| Compound | Space group | System | Functional | Mean atomic volume [Å³/atom] | observed |
|---|---|---|---|---|---|
| Ca3SnSe4 | No. 123 | -0.8% biaxial strain in the (001) plane | r²SCAN | 26 | - |
| Cs2PtI2Br2 | No. 25 | - | HSE06 | 48 | - |
| CrB-type yttrium monosilicide | - | - | GGA-PBEsol | 21 | - |
| PtAl4Sn | No. 123 | - | optB88-vdW | 20 | - |
| Na2AgInSe2 | No. 187 | - | WC | 23 | - |
| TaPt6Al | P4/mmm | - | GGA-PBEsol | 15 | - |
| Sn3TiS2Se3 | No. 156 | - | optB88-vdW | 25 | - |
| In3Ga4PAs6 | Cm | - | HSE06 | 25 | - |
| Sc2SnSe3S | Cm | - | GGA-PBEsol | 25 | - |
| Fe6Ni3Si2Ge | No. 44 | - | HSE06 | 12 | - |
| AgPb2Br5 | No. 15 | - | r²SCAN | 30 | volume 29.22 Å³/atom (diffraction) |
| Mg2CdZnO4 | No. 121 | +0.8% biaxial strain in the (001) plane | rev-vdW-DF2 | 13 | - |
| Ag2HgGeSSe3 | Cm | +1% biaxial strain in the (001) plane | r²SCAN | 26 | - |
| Sr2CuZnO4 | No. 123 | - | HSE06 | 16 | - |
| Ti4PtAg | No. 123 | - | HSE06 | 17 | - |
| Sr4PbTe5 | No. 139 | - | GGA-PBEsol | 36 | - |